First-principles data

DFT-PBEsol predicts that HfTiW [Imma] has an E_f of -0.01 eV per atom.
optB88-vdW gives Ag3Cu2 [C2/m] (remark: doubtful: it includes the strain energy of another functional's geometry) an E_f of 0.09 eV per atom.
hybrid DFT (HSE06) predicts that Eu2Mg2SiGe [Pmc21] has an E_f of -0.55 eV per atom.
DFT-PBEsol gives LaTiAlGe2 [I-4m2] an E_f of -0.67 eV per atom.
r2SCAN+SOC gives TiNb2Mo2N5 [P3m1] an E_f of -1.05 eV per atom.
PET-OMAD-S+D3(BJ) (machine-learned potential) gives Sn3S5Se [P31m] an E_f of -0.55 eV per atom.
PBEsol+D3(BJ) predicts that LiMgTeI [R3m] has an E_f of -1.09 eV per atom.
SevenNet-0+D3(BJ) (machine-learned potential) gives M'-yttrium tantalate [P2/c] an E_f of -3.35 eV per atom. When it is measured, the formation enthalpy is -3.571 eV/atom (M' monoclinic, powder, 298 K, oxide melt solution calorimetry with literature oxide enthalpies).
r2SCAN+SOC predicts that Hg4SSe2Te [I-42m] (remark: doubtful: it includes the strain energy of another functional's geometry) has an E_f of -0.25 eV per atom.
hybrid DFT (HSE06) gives InAl3P2As2 [Amm2] an E_f of -0.57 eV per atom.
DFT-PBEsol gives Au8SF6 [R-3] an E_f of -0.37 eV per atom.
DFT (r2SCAN) predicts that Co3CuN [Pm-3m] has an E_f of 0.03 eV per atom.